compound & symmetry & case & method & remark & result & experimental value \\
\hline
Rb3(CO3)F & R-3c & - & r2SCAN+rVV10 & - & density 3.83 g/cm³; energy above competing phases 5 meV/atom; cohesive energy 4.63 eV/atom & - \\
orthorhombic YAl$_3$N$_4$ & Pmn2$_1$ & - & DFT (r2SCAN) & - & net moment 0.00 μB/atom & - \\
tetragonal ThRuSi$_3$ & I4mm & - & DFT (r2SCAN) & - & calculated band gap 0.00 eV & - \\
orthorhombic Fe$_3$GaAl$_2$ & Pmmm & (013) facet & DFT (r2SCAN) & - & surface energy 1.83 J/m2 & - \\
Er3GaS6 & Cmc21 & - & hybrid DFT (HSE06) & 4f levels left out & calculated band gap 3.10 eV & band gap 3.08 eV (powder, optical absorption edge) \\
Mg2Ga & P-62c & - & DFT (r2SCAN) & - & volume 19.7 Å³/atom & volume 20.15 Å³/atom (diffraction) \\
rhombohedral thallium sesquioxide & R-3c & - & DFT (r2SCAN) & - & volume 14.4 Å³/atom & Tl2O3 (Ia-3): volume 14.62 Å³/atom (diffraction) \\
rhombohedral LISe & R-3m & - & hybrid DFT (HSE06) & - & energy of formation -0.92 eV/atom & - \\
tetragonal BeAl$_2$SiN$_4$ & I-42m & - & hybrid DFT (HSE06) & - & energy of formation -1.36 eV/atom & - \\
tetragonal FeAlSi & I4mm & - & DFT (r2SCAN) & - & density 5.08 g/cm³; energy above competing phases 39 meV/atom; cohesive energy 4.54 eV/atom; states at Fermi level 0.18 per eV per atom & - \\
orthorhombic BeSiN2 & Pna21 & neutral N vacancy & DFT (r2SCAN) & - & energy of a vacancy of the most electronegative element 6.34 eV; change of the net moment by a vacancy 1 μB & - \\
monoclinic CaMn$_{16}$O$_{32}$ & Pm & - & r2SCAN+U & - & volume 11.1 Å³/atom & - \\
HfTiSb & Pnma & - & DFT (r2SCAN) & - & calculated band gap 0.00 eV & - \\
orthorhombic sodium magnesium hydride & Pnma & (101) facet & DFT (r2SCAN) & - & surface energy 0.51 J/m2 & - \\
orthorhombic Co$_3$Al$_2$B$_2$ & Cmmm & (101) facet & DFT (r2SCAN) & - & surface energy 1.80 J/m2 & - \\
orthorhombic YMoO$_3$ & Pnma & - & r2SCANh & - & calculated least direct gap 2.53 eV; density 6.38 g/cm³ & - \\
hexagonal Sc$_4$SbS$_3$ & P6$_3$/mmc & (20-23) facet & DFT (r2SCAN) & - & surface energy 0.94 J/m2 & - \\
Co2C & Pnnm & (110) surface & DFT (r2SCAN) & - & work function 4.08 eV & - \\
tetragonal ScFe$_2$Si$_2$ & I4/mmm & (103) facet & DFT (r2SCAN) & - & surface energy 1.71 J/m2 & - \\
monoclinic As$_2$Cl & C2/m & (100) facet & r2SCAN+rVV10 & - & surface energy 0.21 J/m2 & - \\
orthorhombic V$_4$GaC$_2$ & Cmcm & (023) facet & DFT (r2SCAN) & - & work function 4.15 eV & - \\
rhombohedral K$_3$Cu$_3$As$_2$ & R-3m & - & r2SCAN+rVV10 & - & shear modulus 14 GPa; Young's modulus 37 GPa & - \\
tetragonal ordered ZnGe$_{0.5}$Si$_{0.5}$P$_2$ & I-4 & - & the RPA on the bulk modulus (on r2SCAN's orbitals) & - & bulk modulus by the RPA 89.8 GPa & - \\
CaIn & I4/mmm & - & DFT (r2SCAN) & - & density 4.55 g/cm³; energy above competing phases -45 meV/atom; cohesive energy 2.83 eV/atom; states at Fermi level 0.39 per eV per atom & - \\